{"formula": "Ge7C", "sg": "No. 215", "xc": "PBE+D2", "average DOS within approximately ±0.2 eV of the Fermi level [states/eV per atom]": 0.095}
{"formula": "hexagonal lanthanum oxysulfide", "xc": "MACE-MPA-0 (machine-learned potential)", "mean atomic volume [Å³/atom]": 19.9, "observed": "volume 19.70 Å³/atom (diffraction)"}